First-principles data

| crystal | symmetry | system | functional | remark | result | observed |
|---|---|---|---|---|---|---|
| trigonal LaPbSbO6 | P312 | under biaxial strain of +1% in the (11-20) plane | hybrid DFT (HSE06) | - | computed lowest direct bandgap 3.770 eV | - |
| orthorhombic CdYAl4 | Immm | - | SG4 | - | DOS within ~0.2 eV of EF 0.331 states/eV per atom | - |
| tetragonal CrFe2Pd2 | I4/mmm | under 1.5 GPa | DFT (r2SCAN) | doubtful | DOS within ~0.2 eV of EF 0.620 states/eV per atom; degree of spin polarisation around EF -38.19 %; max. atomic spin moment ms 3.192 μB | - |
| BaGa | R-3m | +1.5% uniaxial strain along [11-20] | HISS | - | computed VBM–CBM gap 0.00 eV | - |
| NbPd2 | Immm | -3% biaxial strain in the (100) plane | DFT (r2SCAN) | - | minimum optical phonon frequency ω_min at the Γ point (imaginary modes negative) 143.5 cm^-1 | - |
| MnPd5P | P4/mmm | - | DFT (r2SCAN) | - | net magnetization 0.66 Bohr magnetons per atom | saturation moment per atom = 0.5714 μB (anti-CeCoIn5-type tetragonal, powder, 2 K, isothermal magnetization) |
| rocksalt CdO | - | under biaxial strain of +2.4% in the (001) plane | MS-B86bl | - | DOS within ~0.2 eV of EF 0.172 states/eV per atom; mean carrier speed at the Fermi energy 2.227 10⁵ m/s; elastic strain energy 7.546 meV per atom; mean biaxial stress (tension positive) 3.668 GPa | - |
| monoclinic Cu2HgSiSTe2Se | Cm | - | SOGGA | without LO-TO splitting | maximum zone-center phonon frequency (no LO-TO splitting) 453 cm^-1 | - |
| trigonal InAl5As4P2 | P3m1 | - | LAK | doubtful: it includes the strain energy of another functional's geometry | formation energy per atom -0.58 eV atom⁻¹ | - |
| triclinic CuInPbTe3Se | P1 | - | hybrid DFT (HSE06) | - | volume 32.5 Å3/atom | - |
| tetragonal Sn4CdS3Se2 | I4mm | - | SevenNet-0 (machine-learned potential) | without LO-TO splitting | maximum zone-center phonon frequency (no LO-TO splitting) 229 cm^-1 | - |
| tetragonal WIr | P4/nmm | - | DFT (LDA) | - | formation energy per atom -0.13 eV atom⁻¹ | - |